Calculated properties

| Formula | Symmetry | Case | Functional | Remark | Formation energy from the elements [eV/atom] | lab value |
|---|---|---|---|---|---|---|
| KLiCu2Cl4 | I222 | - | LDA | - | -1.30 | - |
| CoCuSn2 | P-6m2 | - | LDA | doubtful: it includes the strain energy of another functional's geometry | 0.03 | - |
| InGa2TeSe2 | Cm | - | rev-vdW-DF2 | - | -0.43 | - |
| Co3IrAl4 | Pmmm | - | optB86b-vdW | doubtful: it includes the strain energy of another functional's geometry | -0.69 | - |
| NaAgZnSnS4 | I-4 | - | MS-PBEl | - | -0.55 | - |
| C49 titanium disilicide | Cmcm | - | GGA-PBEsol | - | -0.67 | TiSi2 (Fddd): formation enthalpy -170 kJ/mol (give or take 0.029, by high-temperature calorimetry) |
| Ni2Ag2In5Bi | P3m1 | - | r²SCAN+rVV10 | doubtful: it includes the strain energy of another functional's geometry | 0.00 | - |
| Mg3Zr3Sc | Cmcm | - | GGA-PBEsol | - | -0.03 | - |
| HfGe3O8 | P2 | - | GGA-PBEsol | - | -2.19 | - |
| Hf2Ni2AlSb | I-42d | - | r²SCAN+rVV10 | - | -0.70 | - |
| Fe3Pt | P6_3/mmc | - | SevenNet-0 (machine-learned potential) | - | -0.15 | - |
| HfTaS2Se2 | Cm | 2D sheet, 1 layer | r²SCAN+D3(BJ) | - | -1.27 | - |